Computed values

Q: What does HSE06 give for a Be atom occupying a Fe lattice site (Be_{Fe}) in rhombohedral BiFeO3 (1/8 substitution)?
A: The computed widest gap in the density of states around EF is 2.910 eV, the computed occupied-unoccupied gap is 0.000 eV, the cell spin magnetic moment is 4 Bohr magnetons and the largest local spin magnetic moment μ_spin is 4.118 Bohr magnetons.

Q: What does PBEsol give for the (001) surface of LaSn (Cmcm) (11.0 Å film)?
A: The density of electronic states g(E) within roughly 0.2 eV on either side of the Fermi level is 0.908 states/eV per atom.

Task: estimate the r2SCAN result for a neutral vacancy on the Sn sublattice (V_{Sn}) in AgInSn (P2/m) (supercell size: 24 atoms, reference: pure elements).
Answer: E_f 0.42 eV

Task: estimate the PET-OMat-S (machine-learned potential) result for TiW4Si10 (I4/mmm).
Answer: bulk modulus 194 GPa

Task: estimate the r2SCAN+D3(BJ)-ATM result for a Zn atom occupying a Mg lattice site (Zn_{Mg}) in Li2CaMgCl6 (R3) (1/4 substitution).
Answer: substitution energy 2.61 eV

Task: estimate the r2SCAN result for Y2GaSi2 (P4/mbm).
Answer: density of electronic states g(E) within roughly 0.4 eV on either side of the Fermi level 0.339 states/eV per atom

Task: estimate the LDA result for a neutral vacancy on the Ti sublattice (V_{Ti}) (next to 6 Al, 2 Cu and 4 Ti) in Ti6CuAl5 (Cmmm) (supercell size: 36 atoms, reference: pure elements) (remark: doubtful: it includes the strain energy of another functional's geometry).
Answer: E_f 2.27 eV

Task: estimate the HSE06 result for the (010) surface of γ-CsPbI3 (Pnma) (9.5 Å film).
Answer: average nearest-neighbour interatomic distance 3.201 Å, slab thickness between the outermost nuclei 7.798 Å and smallest interatomic separation 3.004 Å

Q: What does PBEsol give for Gd2Pd4Si3Ge (Amm2)?
A: The mixing energy relative to GdPd2Si2 and GdPd2Ge2 in the I4/mmm structure is -0.920 meV/atom, the ν_VRH is 0.326, the speed of sound (longitudinal, polycrystalline) is 4.881 km/s, the polycrystalline shear wave velocity is 2.481 km/s and the Debye temperature from elastic constants is 321.4 K.

Task: estimate the PBEsol result for a (001) film of Nb8Pd (about 14 Å thick ({110} on the underlying cubic axes), with Ta for the outermost Nb).
Answer: density of electronic states g(E) within roughly 0.2 eV on either side of the Fermi level 1.058 states/eV per atom

Task: estimate the HSE06 result for WZ InP.
Answer: computed band-gap energy 1.47 eV
When InP (P63mc) is measured, the band gap is 1.42 eV (nanostructure, 300 K, photoluminescence).

Q: What does HSE06 give for a neutral vacancy on the Pd sublattice (V_{Pd}) (12-fold site) in CaLaPd5As2 (P4/mmm) (supercell size: 36 atoms, reference: pure elements) (remark: doubtful: it includes the strain energy of another functional's geometry)?
A: The E_f is 1.08 eV.

Task: estimate the HSE06+D3 result for a nanosheet of P2S3 (Pmn21) (1-layer-thick film).
Answer: VBM depth below vacuum 6.78 eV

Task: estimate the HSE06 result for Ba2SrMg (P4mm).
Answer: density of electronic states g(E) within roughly 0.2 eV on either side of the Fermi level 1.059 states/eV per atom and average Fermi velocity 3.090 10⁵ m/s

Task: estimate the HSE12 result for a (110)-oriented film of Ca2PdAu (~10 Å thick).
Answer: work function φ 2.76 eV

Q: What does PET-OMat-S (machine-learned potential) give for Pb2SnS2Te (P-3m1)?
A: The bulk modulus is 47 GPa.

Q: What does r2SCAN+D3(BJ)-ATM give for a Bi atom occupying an Ag lattice site (Bi_{Ag}) in delafossite AgInO2 (1/7 substitution)?
A: The substitution energy is 0.43 eV.

Q: What does PBEsol give for a neutral Sb self-interstitial (Sb_{i}) in ordered LaP0.2Sb0.8 (I4/mmm) (supercell size: 30 atoms, reference: pure elements)?
A: The E_f is 2.67 eV.

Q: What does HSE06 give for the (100) surface plane of ordered InAs0.2Sb0.8 (Imm2) (film thickness 9.1 Å)?
A: The computed Eg^dir is 1.333 eV.

Task: estimate the LDA result for Ti2CrRh (P4/mmm).
Answer: average volume per atom 13.4 Å³/atom

Q: What does PBEsol give for the (11-20) surface plane of A-type Gd2O3 (film thickness 5.6 Å)?
A: The average nearest-neighbour interatomic distance is 2.201 Å, the slab thickness between the outermost nuclei is 3.927 Å and the smallest interatomic separation is 2.117 Å.

Task: estimate the PET-OMat-S (machine-learned potential) result for As substituting for Sb (site 4 of 6) in In2GaAl3Sb6 (Pm) (1 in 24).
Answer: substitution energy -0.39 eV

Task: estimate the r2SCAN result for the (10-10) surface of Sc2S3 (R-3c) (7.4 Å film).
Answer: EA 4.55 eV

Q: What does optPBE-vdW give for Mn8Ga3Ge (Amm2)?
A: The density of electronic states g(E) within roughly 0.4 eV on either side of the Fermi level is 1.081 states/eV per atom, the electron spin polarization in an energy window around EF is -32.39 % and the largest local spin magnetic moment μ_spin is 3.281 Bohr magnetons.

Task: estimate the HSE06 result for Bi substituting for Sb in Zr5GeSb3 (P63/mcm) (1 in 12).
Answer: density of electronic states g(E) within roughly 0.4 eV on either side of the Fermi level 0.387 states/eV per atom

Q: What does r2SCAN+SOC give for the (10-10) surface plane of Ca3PdAl3Ge2 (P-62m) (film thickness 18.0 Å)?
A: The work function φ is 2.99 eV.

Task: estimate the N12 result for Fe8Al2Si (C2/m).
Answer: net magnetization 0.98 μ_B/atom

Q: What does LAK give for Pb substituting for Sn (11-fold site) in SrSn4 (C2/c) (1 in 24)?
A: The density of electronic states g(E) within roughly 0.4 eV on either side of the Fermi level is 0.436 states/eV per atom.

Q: What does r2SCAN+D3(BJ) give for a neutral vacancy on the Li sublattice (V_{Li}) in a sheet of LiSnBr3 (supercell size: 20 atoms, reference: pure elements) (remark: doubtful: it includes the strain energy of another functional's geometry)?
A: The E_f is 3.48 eV.

Task: estimate the PBEsol result for an Ir atom occupying a Co lattice site (Ir_{Co}) in CaCoNiGe2 (I-4m2) (1/5 substitution).
Answer: density of electronic states g(E) within roughly 0.4 eV on either side of the Fermi level 0.623 states/eV per atom, electron spin polarization in an energy window around EF 1.47 %, cell spin magnetic moment 2.811 Bohr magnetons and largest local spin magnetic moment μ_spin 0.518 Bohr magnetons

Task: estimate the BEEF-vdW result for a Cd atom occupying a vanadium lattice site (Cd_{V}) in ordered VCl1.5Br1.5 (P-62m) (1/6 substitution) (remark: doubtful: it includes the strain energy of another functional's geometry).
Answer: substitution energy 1.43 eV

Q: What does PET-OMat-S (machine-learned potential) give for Hf2Ta2CN3 (P-3m1)?
A: The G_VRH is 142.6 GPa, the Young's modulus E in the Hill approximation is 365.9 GPa, the elastic stiffness coefficient c11 is 508.7 GPa, the elastic stiffness coefficient c12 is 168.7 GPa, the elastic stiffness coefficient c13 is 168.0 GPa and the elastic stiffness coefficient c33 is 501.3 GPa.